Within vdW-DF3-opt2, orthorhombic PbCl<sub>2</sub> is found to have a formation energy of -1.36 eV atom⁻¹. In experiments on it, the formation enthalpy is -359.4 kJ/mol (C23, 298.15 K).
NbFeSb (F-43m) was studied in PBE+D3, where its formation energy equals -0.39 eV atom⁻¹.
Within RPA, GaBr<sub>3</sub> (P2<sub>1</sub>/c) (geometry optimized at the r²SCAN+rVV10 level) is found to have a binding energy per atom relative to free atoms of 2.51 eV atom⁻¹. Experimentally, GaBr3 (phase not stated) has a cohesive energy of 2.64 eV per atom (heats of formation).
Bi<sub>2</sub>Ga<sub>4</sub>O<sub>9</sub> (Pbam) was studied in DFT-PBEsol, where its orientation-averaged shear modulus G equals 51.9 GPa, its Young's modulus of a randomly oriented polycrystal equals 131 GPa, its Poisson's ratio of a randomly oriented polycrystal equals 0.266, its elastic stiffness constant C<sub>11</sub> equals 125 GPa, its elastic stiffness constant C<sub>12</sub> equals 69.0 GPa and its elastic stiffness constant C<sub>13</sub> equals 55.2 GPa.
Within DFT-r2SCAN, CaFe2O4-type SrIn<sub>2</sub>O<sub>4</sub> is found to have a formation energy of -2.25 eV atom⁻¹.
Within HSE06+D3, TaCl<sub>3</sub> (C2/m) is found to have a net magnetic moment μ of 0.00 μ_B/atom.
Cr<sub>2</sub>AlC MAX phase was studied in vdW-DF-cx (remark: in its own antiferromagnetic order), where its net magnetic moment μ equals 0.00 μ_B/atom.
rock-salt SrSe (Fm-3m) was studied in DFT-r2SCAN, where its computed E<sub>gap</sub> equals 2.67 eV. When it is measured, the band gap is 3.81 eV (single crystal, optical spectra).
Within AM05, Cu<sub>2</sub>MnAl Heusler alloy is found to have a length of lattice vector a of 5.844 Å. In the lab, it shows a = 5.953 Å (synchrotron powder X-ray diffraction).
Within LAK, TlTaS<sub>3</sub> (Pnma) is found to have a formation energy of -1.01 eV atom⁻¹.
Tl2Hg3Te4 (C2/c) was studied in r2SCAN+rVV10, where its atomic volume equals 32.2 Å³/atom. Experimentally, it has a volume of 31.42 Å³/atom (293 K, diffraction).
Within PBE+D3, defect chalcopyrite ZnGa<sub>2</sub>Se<sub>4</sub> (I-4) is found to have an atomic volume of 23.7 Å³/atom.
delafossite AgInO2 (R-3m) was studied in r2SCAN+D4, where its formation energy equals -1.27 eV atom⁻¹.
ScOs<sub>2</sub> (P6<sub>3</sub>/mmc) was studied in r2SCAN, corrected for spin-orbit coupling, where its formation energy equals -0.45 eV atom⁻¹.
Cr<sub>2</sub>O<sub>3</sub> (R-3c) was studied in BLYP, where its orientation-averaged shear modulus G equals 101 GPa, its Young's modulus of a randomly oriented polycrystal equals 259 GPa, its Poisson's ratio of a randomly oriented polycrystal equals 0.280, its elastic stiffness constant C<sub>11</sub> equals 307 GPa, its elastic stiffness constant C<sub>12</sub> equals 119 GPa and its elastic stiffness constant C<sub>13</sub> equals 152 GPa. In experiments on Cr2O3 (R-3c), the shear modulus is 129 GPa, the Young's modulus is 314 GPa (experimental value quoted through Pina et al.), the Poisson's ratio is 0.276 (α-Al2O3 type (trigonal), single crystal, 293 K, Hill average, ultrasonic pulse), the C11 is 374 GPa (eskolaite, 298 K), the C12 is 148 GPa (eskolaite, 298 K) and the C13 is 175 GPa (eskolaite, 298 K).
Within RPBE, beta-RuP4 (P-1) is found to have an atomic volume of 16.0 Å³/atom. In experiments on it, the volume is 15.44 Å³/atom (diffraction).
Within HSEsol, ZnSc2S4 (Fd-3m) is found to have a formation energy of -1.84 eV atom⁻¹.
Bi2ZnB2O7 (Pba2, no. 32) was studied in rev-vdW-DF2, where its atomic volume equals 12.3 Å³/atom. Measurements on it find a volume of 12.13 Å³/atom (293 K, diffraction).
Within HSEsol, tetragonal KN3 (I4/mcm) is found to have an atomic volume of 16.1 Å³/atom. When it is measured, the volume is 16.62 Å³/atom (diffraction).
rock-salt ScN (Fm-3m) was studied in optB86b-vdW, where its atomic volume equals 11.3 Å³/atom. In experiments on it, the volume is 11.39 Å³/atom (diffraction).
skutterudite IrAs<sub>3</sub> was studied in DFT-HSE06, where its atomic volume equals 19.0 Å³/atom. Experimentally, IrAs3 (Im-3) has a volume of 18.97 Å³/atom (diffraction).
Within G₀W₀@r2SCAN, ZrSiO4 (I41/amd) (on the r2SCAN structure) is found to have a computed minimum vertical gap between the valence and conduction bands of 7.59 eV.
defect chalcopyrite ZnGa2S4 (I-4) was studied in SCAN, where its atomic volume equals 20.8 Å³/atom.
Within revTPSS, Tl<sub>3</sub>TaS<sub>4</sub> (I-43m) is found to have an atomic volume of 28.4 Å³/atom. As measured, Tl3TaS4 (I-43m) has a volume of 28.20 Å³/atom (diffraction).
Within PBE0, BaCrO4 (Pnma) is found to have an atomic volume of 15.6 Å³/atom. When it is measured, the volume is 15.38 Å³/atom (diffraction).
Within HSEsol, ZrSi2 (Cmcm) (remark: perhaps far from converged in the k-mesh) is found to have an elastic stiffness constant C<sub>33</sub> of 322 GPa, an elastic stiffness constant C<sub>44</sub> of 123 GPa and an elastic stiffness constant C<sub>66</sub> of 127 GPa.
monoclinic NaSbS2 (C2/c) was studied in DFT-HSE06, where its computed minimum vertical gap between the valence and conduction bands equals 1.68 eV. As measured, NaSbS2 (alloy, Fm-3m) has a smallest direct gap of 2.0 eV (film, optical absorption).
wurtzite ZnO (P6<sub>3</sub>mc) was studied in r2SCANh, where its formation energy equals -1.67 eV atom⁻¹. Measurements on ZnO (P63mc) find a formation enthalpy of -348 kJ/mol (zincite, 298 K).
Rb<sub>3</sub>Ti<sub>3</sub>O(PO<sub>4</sub>)<sub>3</sub>(P<sub>2</sub>O<sub>7</sub>) (Pca2<sub>1</sub>) was studied in DFT-PBE, where its formation energy equals -2.53 eV atom⁻¹.
Within vdW-DF2, C15 ZrCo2 (Fd-3m) is found to have a length of lattice vector a of 7.042 Å. Experimentally, ZrCo2 (Fd-3m) has a = 6.95 Å (C15).
Within PBE0, Sb<sub>2</sub>O<sub>5</sub> (C2/c) is found to have a computed E<sub>gap</sub> of 3.15 eV. Experiment gives Sb2O5 (phase not stated) a band gap of 3.0 eV (anodic passive film on the metal).
chalcopyrite CuFeS<sub>2</sub> was studied in DFT-r2SCAN, where its length of lattice vector a equals 5.265 Å and its c equals 10.409 Å. Measurements on CuFeS2 (I-42d) find a = 5.292, c = 10.407 Å (α-chalcopyrite, tetragonal, powder, X-ray diffraction).